First-principles data

Co₂EuAs₂ (I4/mmm) by DFT (r2SCAN) -> logarithmic derivative of the magnetic moment with respect to volume 0.18, incompressibility K 81.3 GPa [experimental value: bulk modulus = 48 GPa (powder, synchrotron XRD in a diamond anvil cell)]
PdZrSc (P4mm) by DFT (r2SCAN) -> Bader partial charge averaged over Sc sites 1.45 e, Bader partial charge averaged over Zr sites 0.27 e, Bader partial charge averaged over Pd sites -1.63 e
ThBiTe (P4/nmm) by hybrid DFT (HSE06) -> calculated Eg (with SOC) 0.00 eV
Ba4SrLa3Te8 (R-3m) by r2SCAN+rVV10 -> electron occupation of the 5p subshell per barium atom 6.0, DOS-weighted average of E − EF over occupied Ba 5p states -14.65 eV, electron occupation of the 5d subshell per lanthanum atom 2.1, electron occupation of the 4f subshell per lanthanum atom 0.2, DOS-weighted average of E − EF over occupied La 4f states -2.60 eV, electron occupation of the 5s subshell per tellurium atom 1.7